First-principles data

DFT (r2SCAN) gives Ag11Sb (R-3m) a magnetization M of 0.00 μB per atom. DFT (r2SCAN) gives Ba2H3I (P-3m1) a magnetization M of 0.00 μB per atom. VASP (r2SCAN) predicts that InP containing 2×10¹⁴ C atoms/cm³ and strained by +0.6% (remark: the next with an even envelope) has a ΔE to the next level of 27.7 meV. VASP (PBEsol with hybrid band edges) gives AlSb:Be ([Be] = 10^19.3 cm⁻³, growth temperature 500 °C, anion share 1) a log10 p (cm^-3) of 19.30 and a solute supersaturation Δμ of 0.271 eV. vdW-DF-cx predicts that SrSeCl (P2_1/c) has a magnetization M of 0.00 μB per atom. DFT (r2SCAN) gives Al4Ni3Co2 (I4/mmm) an E_f of -0.54 eV/atom. DFT (r2SCAN) gives Cu2PbSiS4 (P3_121) a magnetization M of 0.00 μB per atom. DFT (r2SCAN) gives the Pt3Hf (0001) surface (P6_3/mmc) a work function Φ of 5.11 eV. r2SCAN+rVV10 gives the ThLi2N2 (10-12) surface (P-3m1) a surface formation energy of 1.15 J/m^2. DFT (r2SCAN) predicts that orthorhombic SrPbO3 (Pnma) has a V/N of 14.8 A^3/atom. In experiments on it, the volume is 14.54 Å³/atom (diffraction). hybrid DFT (HSE06) predicts that NpBa2LiO6 (Fm-3m) has a calculated band gap E_g of 2.95 eV. r2SCAN+rVV10 predicts that Ir3CsGe5 (P6/mmm) has a magnetization M of 0.00 μB per atom. DFT (PBEsol) gives TcW4P5 (Cm) a magnetization M of 0.00 μB per atom. r2SCAN+rVV10 gives Ag3Se4Cl (R3m) a calculated density of 5.27 g/cm3, an energy relative to competing phases of 88 meV atom⁻¹ and an atomisation energy per atom of 2.85 eV/atom. Our DFT code (r2SCAN) predicts that Mg-doped cubic BN (10^19 cm⁻³) grown at 1700 °C with an anion share of 1 has a solute supersaturation Δμ of 3.45 eV. DFT (PBE) predicts that Sn4RhCs (I4/mcm) has an E_f of -0.31 eV/atom. DFT (PBE) predicts that PdTl2 (I4/mcm) has an E_f of -0.13 eV/atom. VASP (PBEsol) predicts that +0.45%-strained Si:Ga with a doping concentration of 1×10¹⁷ cm⁻³ (remark: the next with an even envelope) has a ΔE to the next level of 30.3 meV. DFT (r2SCAN) predicts that Ba3RaO4 (I-43m) has a calculated band gap E_g of 2.32 eV. DFT (r2SCAN) predicts that NiNb3Si3 (Immm) has a V/N of 14.8 A^3/atom. DFT (r2SCAN) predicts that ThCr2Si2-type LaCo2Si2 (I4/mmm) has a V/N of 16.2 A^3/atom. As measured, it has a volume of 16.27 Å³/atom (diffraction). HSE06, with the vacuum from r2SCAN+rVV10 predicts that the (100) surface of WSI (F-43m) has an ionization potential from the HSE06 hybrid functional of 5.13 eV and a hybrid-functional (HSE06) electron affinity at the most stable facet of 2.98 eV. DFT (r2SCAN) predicts that SiC: 4H-SiC with 2 N and 1 Si added, structure 1e1d64 has an energy relative to the initial configuration of -5.31 eV. Our DFT code (PBEsol) gives InAs: the InAs(110) surface with 1 O and 2 S added, structure 5c41c2 an energy relative to the initial configuration of 0.19 eV. DFT (r2SCAN) gives rock-salt NaCl (Fm-3m) a V/N of 22.0 A^3/atom. In the lab, it shows a volume of 22.19 Å³/atom (diffraction). hybrid DFT (HSE06) gives UO2Br2 (Pnma) a calculated minimum direct energy gap of 2.64 eV. DFT (r2SCAN) predicts that Cs2MgF4 (Pnma) has an E_f of -3.28 eV/atom. DFT (r2SCAN) gives Os3LuB2 (P6/mmm) a V/N of 13.1 A^3/atom. In the lab, it shows a volume of 13.16 Å³/atom (diffraction). VASP (RPBE) predicts that Cu(111), 300 °C, 100 Pa has a lowest second-layer exchange energy of 0.00 eV, an O + H barrier height of 1.05 eV and a log10 of the cleaning time in s of -0.99. DFT (PBE) gives a Σ5(210) tantalum grain boundary containing two B impurity atoms an E_GB of -1.24 J/m^2, an embrittling potency ΔE_emb of -1.09 eV per solute, a weakest-bound solute segregation energy of -1.61 eV and an excess volume per GB area ΔV/A of 0.592 Å. hybrid DFT (HSE06) gives KAs4O6I (P6/mmm) a calculated minimum direct energy gap of 4.12 eV. band alignment in G0W0 (on r2SCAN's bands) predicts that the PbCsI3 (110) surface (P4/mmm) has an IP (G0W0, most stable surface) of 6.57 eV and an electron affinity χ at the G_0W_0 level of 4.17 eV. In the lab, PbCsI3 (orthorhombic perovskite, Pnma) shows an ionisation energy of 6.25 eV (film, UPS with fitted band onset).